Computed values

zirconium carbosulfide MAX phase, B<sub>C</sub>, 1 out of 8 / DFT (LDA) (remark: doubtful: it includes the strain energy of another functional's geometry) / substitution energy: 0.66 eV
HfFeGe (P-62m) / DFT-r2SCAN (remark: doubtful) / net moment: 0.65 μB per atom
In5P3Sb2 (Cm), Te substituting for P (site 1 of 2), 1 in 9 / DFT-r2SCAN / lattice constant a: 7.562 Å / lattice constant b: 22.13 Å / lattice constant c: 4.411 Å / mean distance from the doped site to its 4 nearest neighbours: 2.919 Å / change in volume per atom: 3.440 %
Ti<sub>5</sub>C<sub>2</sub>N<sub>3</sub> (C2/m) / DFT-PBE / volume: 9.8 Å³ per atom
SnCu<sub>2</sub>Ag (P2<sub>1</sub>/m), (010) face, thickness t = 6.5 Å / DFT (LDA) / calculated band gap: 0.00 eV
PbCdPt, (110) film, ca. 9 Å thick, outermost cadmium exchanged for silver / revPBE / work function: 4.24 eV
beta-gallium(III) oxide, (100) face, thickness t = 17.9 Å / PBE0@PBE / electron affinity: 4.04 eV [measured: electron affinity = 4 eV (single crystal, (100) face, photoemission spectroscopy)]
ZnHg<sub>2</sub>Te<sub>3</sub> (P1), Bi<sub>Te</sub> (site 5 of 6), 1 out of 12 / DFT-r2SCAN / lattice constant a: 4.467 Å / lattice constant b: 7.946 Å / lattice constant c: 12.03 Å / mean distance from the doped site to its 4 nearest neighbours: 2.782 Å / change in volume per atom: 0.257 %
PdNa<sub>2</sub>I<sub>2</sub>Br<sub>4</sub> (I4/mmm) / DFT-PBEsol / energy of formation: -0.87 eV per atom
NbSeSBr₂ (#12), substitutional antimony impurity at the sulfur site, substituted fraction x = 1/6 / DFT-r2SCAN / net spin moment of the cell: 0.999 μB / largest spin moment on one atom: 0.437 μB
rhombohedral indium(III) oxide, (10-11) face, thickness t = 9.2 Å / DFT-PBE / electron affinity: 5.69 eV [measured: In2O3 (Ia-3): electron affinity = 4.5 eV]
Hf<sub>2</sub>Ge (I4/mcm) / DFT-r2SCAN / lattice constant a: 6.595 Å / lattice constant c: 5.268 Å [measured: a = 6.574, c = 5.361 Å (CuAl2 type)]
LiOH, neutral Li vacancy in a sheet, 24-atom cell / SCAN / net spin moment of the cell: 1 μB / largest spin moment on one atom: 0.208 μB
ordered NbAs<sub>0.5</sub>P<sub>0.5</sub> (Cm), neutral v<sub>As</sub> (site 2 of 3), 36-site supercell / DFT-PBE / density of states within about 0.4 eV of the Fermi level: 0.410 states/eV per atom
In<sub>2</sub>B<sub>3</sub>N<sub>5</sub> (Imm2) / DFT-PBEsol / hole mass (harmonic mean over directions): 0.759 m_e / shear modulus (Hill average): 119.3 GPa / Young's modulus (Hill average): 307.7 GPa / highest zone-centre vibration of the computed cell: 974.5 cm⁻¹ / Poisson's ratio (Hill average): 0.289 / longitudinal speed of sound in a polycrystal: 8.057 km/s
ordered In<sub>0.75</sub>Ga<sub>0.25</sub>N (Cm) / MACE-MPA-0 (machine-learned potential) / energy of formation: -0.07 eV per atom